trigonal Li$_2$Ti$_7$Nb$_6$O$_{30}$ (P3), -3% uniaxial strain along [1-100]
functional: r²SCAN
volume: 11.6 Å³ per atom

tetragonal Nb$_8$Cd (I4/mmm)
functional: HSE
volume: 18.1 Å³ per atom

monoclinic Ti$_2$WAl$_2$ (C2/m), at 5 GPa
functional: HSEsol
volume: 15.1 Å³ per atom

monoclinic SnHg$_2$STe$_2$ (C2/m)
functional: MACE-MPA-0 (machine-learned potential)
volume: 29.4 Å³ per atom

ZrTiZnGa (I-4m2), -2.4% biaxial strain in the (001) plane
functional: LDA
volume: 15.6 Å³ per atom

Zn4InPbSi2As8 (Amm2)
functional: r²SCAN
volume: 23.5 Å³ per atom

hexagonal CsIF$_2$ (P6$_3$/mmc)
functional: HSE
volume: 34.1 Å³ per atom

CuAsSe4 (C2/c)
functional: r²SCAN
volume: 26.2 Å³ per atom

Ba2Mg4GaSn3 (P-4m2), +1% uniaxial strain along [001]
functional: PET-OMat-S (machine-learned potential)
volume: 29.2 Å³ per atom

monoclinic C$_6$H$_{10}$S$_2$ (P2$_1$/c), +1.5% biaxial strain in the (001) plane
functional: PET-OMAD-S+D3(BJ) (machine-learned potential)
volume: 9.9 Å³ per atom

cubic Mn$_2$CoSn (F$\bar{4}$3m), at 15 GPa
functional: LDA
volume: 11.7 Å³ per atom

monoclinic YCuS$_2$ (C2/m)
functional: GGA-PBEsol
volume: 19.7 Å³ per atom
observed: YCuS2 (Pnma): volume = 21.06 Å³/atom (diffraction)

monoclinic InSbF$_6$ (C2/m)
functional: PET-MAD-S 1.6 (machine-learned potential)
volume: 17.5 Å³ per atom

trigonal Rb$_2$NaTa$_3$O$_9$ (P$\bar{3}$m1)
functional: SevenNet-0 (machine-learned potential)
volume: 13.2 Å³ per atom

monoclinic WPt$_3$S$_8$ (C2/m)
functional: rev-vdW-DF2
volume: 18.7 Å³ per atom

rhombohedral HfTi$_2$Cr$_2$N$_5$ (R3m), R3m order with 10% unlike pairs
functional: GGA-PBEsol
remark: not the ground state
volume: 9.4 Å³ per atom

AgTmSe2 (R-3m)
functional: GGA-PBEsol
volume: 22.4 Å³ per atom

CsCl-type VRu
functional: MS-PBEl
volume: 13.4 Å³ per atom
observed: volume = 13.37 Å³/atom (diffraction)

Mg3ZnGe8O20 (Pm)
functional: GGA-PBEsol
volume: 10.1 Å³ per atom

tetragonal TaCo$_5$Al$_4$ (P4/mmm)
functional: PET-OMat-S (machine-learned potential)
volume: 12.1 Å³ per atom

tetragonal Rb$_2$TiBrCl$_5$ (I4mm), +2.25% uniaxial strain along [110]
functional: HSE
volume: 30.1 Å³ per atom

orthorhombic PbSr$_2$RhO$_5$ (Immm)
functional: GGA-PBEsol
volume: 14.4 Å³ per atom

AgInSe2 (Imma)
functional: r²SCAN
volume: 22.5 Å³ per atom
observed: AgInSe2 (I-42d): volume = 27.27 Å³/atom (diffraction)

Hf3Ru4Zn (R-3m)
functional: PET-OMat-S (machine-learned potential)
volume: 16.2 Å³ per atom

cubic Cs$_2$NaSbBr$_6$ (Fm$\bar{3}$m)
functional: r²SCAN
volume: 36.8 Å³ per atom

NiAuSn4 (P4/mmm)
functional: r²SCAN
volume: 22.7 Å³ per atom

monoclinic PbTi$_3$O$_7$ (P2$_1$/m), -1.5% uniaxial strain along [010]
functional: PET-OMat-S (machine-learned potential)
volume: 12.5 Å³ per atom

rhombohedral InGaMgO$_4$ (R3m), -0.8% biaxial strain in the (0001) plane
functional: PET-OMAD-S+D3(BJ) (machine-learned potential)
volume: 11.4 Å³ per atom

ZrV3O6 (R-3)
functional: MACE-MPA-0 (machine-learned potential)
volume: 13.8 Å³ per atom

tetragonal Ba$_2$Pt$_3$HgSn$_4$ (P$\bar{4}$m2)
functional: PET-OMat-S (machine-learned potential)
volume: 26.0 Å³ per atom

trigonal CoCu (P$\bar{3}$m1)
functional: PET-OMat-S (machine-learned potential)
volume: 11.4 Å³ per atom

HfZrMo4O16 (Pm)
functional: PET-OMAD-S (machine-learned potential)
volume: 17.9 Å³ per atom